Calculated properties

Q: What does hybrid DFT (HSE06) give for Y2Mn2O5 (space group Pnma, orthorhombic)?
A: The volume per atom is 14 Å^3/atom.

Task: estimate the DFT (r2SCAN) result for LaPd6Si3 (space group P-6m2, hexagonal).
Answer: volume per atom 16 Å^3/atom

Task: estimate the DFT (r2SCAN) result for Zr2Si7 (space group C2/m).
Answer: volume per atom 19 Å^3/atom

Q: What does DFT (r2SCAN) give for Lu2MgZrN4 (space group I4/mmm, tetragonal)?
A: The volume per atom is 12 Å^3/atom.

Task: estimate the DFT (r2SCAN) result for Sc2Be5C4 (space group P6_3/mmc, hexagonal).
Answer: volume per atom 9 Å^3/atom

Q: What does r2SCAN+rVV10 give for copper(III) oxide (Cu2O3) (space group Fdd2, orthorhombic)?
A: The volume per atom is 10 Å^3/atom.

Q: What does DFT (r2SCAN) give for Cu4TaO4 (space group R-3m, rhombohedral)?
A: The volume per atom is 11 Å^3/atom.

Q: What does r2SCAN+rVV10 give for LiAlHO (space group Cm, monoclinic)?
A: The volume per atom is 9 Å^3/atom.

Q: What does r2SCAN+U+rVV10 give for NiW2O7 (space group P-1)?
A: The volume per atom is 11 Å^3/atom.

Task: estimate the r2SCAN+rVV10 result for Pt2TiSiS6 (space group Cmcm).
Answer: volume per atom 19 Å^3/atom

Q: What does DFT (PBEsol) give for MgHfZn2 (space group Pmmn, orthorhombic)?
A: The volume per atom is 18 Å^3/atom.

Task: estimate the DFT (r2SCAN) result for K2HfTiTe4 (space group P2/m, monoclinic) (spin-unpolarized).
Answer: volume per atom 31 Å^3/atom

Task: estimate the DFT (r2SCAN) result for Cu2CdSiTeSe3 (space group Cm, monoclinic).
Answer: volume per atom 24 Å^3/atom

Task: estimate the DFT (r2SCAN) result for RbSmGaH7 (space group P21/c).
Answer: volume per atom 14 Å^3/atom

Task: estimate the DFT (r2SCAN) result for Zn2TiMoN4 (space group P6_3mc, hexagonal).
Answer: volume per atom 10 Å^3/atom

Task: estimate the DFT (r2SCAN) result for lanthanum fluoride (LaF3) (space group Pm-3n, cubic).
Answer: volume per atom 12 Å^3/atom
Measurements on LaF3 (P-3c1) find a volume of 13.69 Å³/atom (diffraction).

Task: estimate the DFT (r2SCAN) result for Y3B2 (space group P2_1/m, monoclinic).
Answer: volume per atom 20 Å^3/atom

Task: estimate the DFT (r2SCAN) result for SrNbVO6 (space group P2_1/c, monoclinic).
Answer: volume per atom 14 Å^3/atom

Q: What does DFT (r2SCAN) give for CuSc2O4 (space group P4/mmm, tetragonal)?
A: The volume per atom is 11 Å^3/atom.

Task: estimate the DFT (r2SCAN) result for barium hexafluorostannate (BaSnF6) (space group F-43m, cubic).
Answer: volume per atom 18 Å^3/atom

Q: What does DFT (r2SCAN) give for LuMn4Si3 (space group Cmcm, orthorhombic)?
A: The volume per atom is 14 Å^3/atom.

Q: What does r2SCANh give for CuBeO2 (space group P4_2/mmc, tetragonal)?
A: The volume per atom is 9 Å^3/atom.

Task: estimate the r2SCAN+rVV10 result for TiCu3P2 (space group P21/c).
Answer: volume per atom 14 Å^3/atom

Task: estimate the DFT (r2SCAN) result for Mo4C3 (space group Pmn2_1, orthorhombic) (spin-unpolarized).
Answer: volume per atom 11 Å^3/atom

Q: What does DFT (r2SCAN) give for GaNbO3 (space group Pc, monoclinic)?
A: The volume per atom is 13 Å^3/atom.

Task: estimate the DFT (r2SCAN) result for ScGa2N3 (space group C2/m, monoclinic) (spin-unpolarized).
Answer: volume per atom 10 Å^3/atom

Q: What does DFT (r2SCAN) give for Zr4V3CrAs4 (space group Pm, monoclinic)?
A: The volume per atom is 17 Å^3/atom.

Q: What does DFT (r2SCAN) give for OsSbO4 (space group P2_1/m, monoclinic)?
A: The volume per atom is 13 Å^3/atom.

Task: estimate the DFT (r2SCAN) result for LiCaFeN2 (space group P3m1, trigonal).
Answer: volume per atom 11 Å^3/atom

Task: estimate the r2SCAN+U result for CuFeTeO5F (space group Pna2_1, orthorhombic).
Answer: volume per atom 11 Å^3/atom

Q: What does r2SCAN+U give for Cs4Mn3(AsF6)F9 (space group Pmmn, orthorhombic)?
A: The volume per atom is 19 Å^3/atom.

Task: estimate the r2SCAN+U result for Cu3Al2O6 (space group C2/m, monoclinic).
Answer: volume per atom 10 Å^3/atom